First-principles data

r2SCAN+rVV10 run on triclinic Au5SbS4 [P-1] finished: ρ_calc = 7.97 g/cm³, E_compound − E_competing phases = 47 meV per atom, crystal binding energy relative to isolated atoms = 3.49 eV per atom
r2SCAN+DMFT at 600 K with a fixed double counting, paramagnetic run on TiCr2Al [Fm-3m], double counting: fixed, bands: r2scan, kelvin: 600 finished: energy gap from paramagnetic DMFT = 0.0 eV, largest equal-time local moment ⟨m_z²⟩^(1/2) from dynamical mean-field theory (DMFT) = 2.87 μB
r²SCAN run on orthorhombic Nb2C [Pnma] finished: cell volume per atom = 14.1 A^3/atom
r²SCAN run on triclinic Al3Sn2F17 [P-1] (remark: the crystal is unstable) finished: reaction energy for F2 evolution = 4.41 eV per molecule
r2SCAN+rVV10 run on orthorhombic Y2Mn3P4 [Pnma] finished: largest site-resolved magnetic moment = 3.83 μB, net magnetization = 0.00 T, magnitude of the spin polarization at the Fermi level = 0.00 %, magnetic energy difference ΔE = E_other − E_FM (lowest-energy other order) = -296 meV per magnetic atom
r²SCAN run on triclinic Au3GaO4 [P-1] finished: bulk modulus B = 129 GPa
r²SCAN run on BaPt5In2 [Pna21] finished: formation enthalpy = -0.56 eV per atom
r²SCAN run on SrLa2ZnO5 [Pna21] finished: formation enthalpy = -3.04 eV per atom
r²SCAN run on rhombohedral CaVO2 [R-3m] finished: cell volume per atom = 11.5 A^3/atom
the RPA on the volume (on r2SCAN's orbitals) run on fcc Fe [Fm-3m] finished: volume in the random-phase approximation = 12.56 A^3/atom; vs measured: volume 11.89 Å³/atom (diffraction)
r2SCAN+rVV10 run on alpha-As2Te3 finished: shear modulus μ = 18 GPa, Young's modulus E = 45 GPa
r2SCAN+U run on Fe3ScO6 [C2/c] finished: bulk modulus B = 162 GPa